Calculated properties

When monoclinic SiO2 in P21/c, #14 ((001) biaxial strain, ε = -1%) is calculated with GGA-PBEsol (remark: without LO-TO splitting), the ω_max(Γ) is 1235 cm^-1. Experiment gives unstrained SiO2 (rutile (stishovite), P42/mnm) a highest zone-centre phonon of 967 cm⁻¹ (Raman scattering).
We ran PET-OMat-S (machine-learned potential) on tetragonal Fe2PtPdNi2 in P4/mmm, #123 (remark: without LO-TO splitting) and found that its ω_max(Γ) is 255 cm^-1.